{"compound": "CuAl", "space_group": "Pm-3m", "system": "+0.8% biaxial strain in the (001) plane", "method": "DFT-PBEsol", "remark": "doubtful: the k-mesh, or the interpolation on it, may be too coarse; without LO-TO splitting", "ω_max(Γ) [cm⁻¹]": 260}
{"compound": "OSn4", "space_group": "Pm-3m", "method": "r2SCAN+rVV10", "volume [Å³ per atom]": 23}
{"compound": "Al7As3P3Sb", "space_group": "R3m", "method": "PET-MAD-S 1.6 (machine-learned potential)", "volume [Å³ per atom]": 23}
{"compound": "GeNbNi", "space_group": "F-43m", "system": "on the lattice of NbNiSn", "method": "DFT (LDA)", "net magnetization [μB per atom]": 0.0}
{"compound": "AuLaSn", "space_group": "F-43m", "method": "OFR2", "volume [Å³ per atom]": 27}
{"compound": "Sc2SnTe4", "space_group": "R-3m", "method": "rVV10", "enthalpy of formation [eV per atom]": -0.9}
{"compound": "Hg4S3Se", "space_group": "P-43m", "method": "PET-OMat-S (machine-learned potential)", "isotropic average of the lattice thermal conductivity tensor at 300 K [W m⁻¹ K⁻¹]": 1.042, "orientation-averaged phonon thermal conductivity at 300 K for isotopically pure material [W m⁻¹ K⁻¹]": 1.045}
{"compound": "Ca6S2Se3Te", "space_group": "C2/m", "method": "DFT-PBEsol", "enthalpy of formation [eV per atom]": -2.0}
{"compound": "Mo5W3", "space_group": "C2", "method": "DFT (LDA)", "density of electronic states g(E) within roughly 0.2 eV on either side of the Fermi level [states/eV per atom]": 0.582}
{"compound": "TiO2(B)", "space_group": "C2/m", "system": "+1% uniaxial strain along [010]", "measured": "TiO2 (C2/m): highest zone-centre phonon 857 cm⁻¹ (nanostructure, Raman spectroscopy)", "method": "DFT (r2SCAN)", "remark": "without LO-TO splitting", "ω_max(Γ) [cm⁻¹]": 848}
{"compound": "Y2ScInN4", "space_group": "Cmmm", "system": "-2.4% biaxial strain in the (001) plane", "method": "hybrid DFT (HSE06)", "theoretical smallest direct gap [eV]": 1.820}
{"compound": "HfCu2In", "space_group": "Fm-3m", "method": "DFT-PBEsol", "volume [Å³ per atom]": 16}
{"compound": "Au4CaSrY2Zn4", "space_group": "C2/m", "system": "+1.2% biaxial strain in the (001) plane", "method": "MACE-MPA-0 (machine-learned potential)", "total energy per atom referenced to zero strain [meV atom⁻¹]": 1.596, "half-trace of the in-plane stress tensor (compression negative) [GPa]": 0.928}
{"compound": "Hf2IrRh", "space_group": "Fm-3m", "method": "PET-OMat-S (machine-learned potential)", "enthalpy of formation [eV per atom]": -0.9}
{"compound": "CuInSe4Si", "space_group": "I-4", "method": "MS0", "remark": "doubtful", "harmonic mean of the directional hole effective masses [mₑ]": 0.450}
{"compound": "rhombohedral AlLaO3", "space_group": "R-3c", "system": "-4.5% biaxial strain in the (0001) plane", "method": "MACE-MPA-0 (machine-learned potential)", "total energy per atom referenced to zero strain [meV atom⁻¹]": 63.46, "half-trace of the in-plane stress tensor (compression negative) [GPa]": -21.28}
{"compound": "Sn3GeO8", "space_group": "P-4m2", "system": "at 10 GPa", "method": "rigid-ion Morse (force field)", "volume [Å³ per atom]": 12}
{"compound": "Pt2S3Se2TaTe", "space_group": "Cm", "method": "r2SCAN+D3(BJ)-ATM", "density of electronic states g(E) within roughly 0.4 eV on either side of the Fermi level [states/eV per atom]": 0.249, "E_mix (ref. TaPt2Se5Te and TaPt2S5Te, both Cm) [meV atom⁻¹]": -29.67}
{"compound": "BaCuSn3", "space_group": "I4mm", "method": "TM", "enthalpy of formation [eV per atom]": -0.5}
{"compound": "BaSi2", "space_group": "P6/mmm", "system": "-0.5% uniaxial strain along [11-20]", "method": "DFT-PBEsol", "density of electronic states g(E) within roughly 0.2 eV on either side of the Fermi level [states/eV per atom]": 0.580, "average Fermi velocity [10⁵ m/s]": 5.491, "total energy per atom referenced to zero strain [meV atom⁻¹]": 0.067, "uniaxial normal stress (compression negative) [GPa]": -0.222}
{"compound": "Mo3N4Ru3", "space_group": "P4mm", "method": "PET-OMat-S (machine-learned potential)", "volume [Å³ per atom]": 11}
{"compound": "dehydroxylated pyrophyllite (Al2Si4O11)", "space_group": "P-1", "system": "-1.5% uniaxial strain along [010]", "method": "r2SCAN+D3(BJ)", "remark": "without LO-TO splitting", "ω_max(Γ) [cm⁻¹]": 1147}
{"compound": "Be2Zn3Se4Te", "space_group": "R3m", "method": "hybrid DFT (HSE06)", "unit-cell parameter a [angstrom]": 3.945, "c [angstrom]": 48.47, "calculated density [g/cm^3]": 5.014, "average nearest-neighbor distance [angstrom]": 2.380, "minimum first-shell distance around Be [angstrom]": 2.217, "distance from Be to its farthest first-shell neighbor [angstrom]": 2.438}
{"compound": "RbK2LaBr6", "space_group": "R3", "method": "hybrid DFT (HSE06)", "theoretical Eg [eV]": 5.8}
{"compound": "MgSc2HfO6", "space_group": "R-3", "method": "DFT (r2SCAN)", "bulk modulus B0 [GPa]": 130}
{"compound": "Al2As3Ga3N2", "space_group": "R3m", "method": "DFT-PBEsol", "remark": "without LO-TO splitting", "ω_max(Γ) [cm⁻¹]": 673}
{"compound": "CrNi3Zn2", "space_group": "P4/mmm", "system": "on the lattice of MoNi3Zn2", "method": "PET-OMat-S (machine-learned potential)", "remark": "without LO-TO splitting", "ω_max(Γ) [cm⁻¹]": 254}
{"compound": "AgCuGa2SSeTe2", "space_group": "P1", "method": "DFT (r2SCAN)", "electron effective mass m* [mₑ]": 0.10}
{"compound": "As3BaW", "space_group": "C2/m", "system": "at 3 GPa", "method": "PET-OMAD-S (machine-learned potential)", "lowest ω_opt(Γ) (< 0 if imaginary) [cm⁻¹]": 56.36}
{"compound": "AgCuGeSe4Zn", "space_group": "I-4", "method": "DFT (r2SCAN)", "theoretical Eg [eV]": 0.3}
{"compound": "AlAs5Ga2In2", "space_group": "I-4m2", "system": "-0.8% biaxial strain in the (001) plane", "method": "PET-OMat-S (machine-learned potential)", "volume [Å³ per atom]": 26}
{"compound": "LaPt2Zn2", "space_group": "P4/mmm", "method": "MS2", "enthalpy of formation [eV per atom]": -0.8}